## AgCd2AlTe4 (Pmm2), neutral V_Te (next to 2 Al and 2 Cd), supercell size: 32 atoms, reference: pure elements
DFT (PBEsol) results
E_form: 3.17 eV

## Ba2Sn (Pnma)
DFT (PBEsol) results
a-axis length: 8.523 Å
b: 5.548 Å
unit-cell edge length c: 10.55 Å

## ferrite (Fe), (001) face, film thickness 8.5 Å
DFT (PBE) results
remark: doubtful
mean density of states in a window of roughly ±0.2 eV centred on E_F: 1.101 states/eV per atom

## Ga2TeSe (R3m), freestanding sheet, number of layers: 1
PBE0@PBE results
computed E_g (direct): 2.649 eV
lab value: GaTe0.5Se0.5 (alloy, monoclinic, C2/m): band gap 1.8 eV (nanostructure, photoluminescence)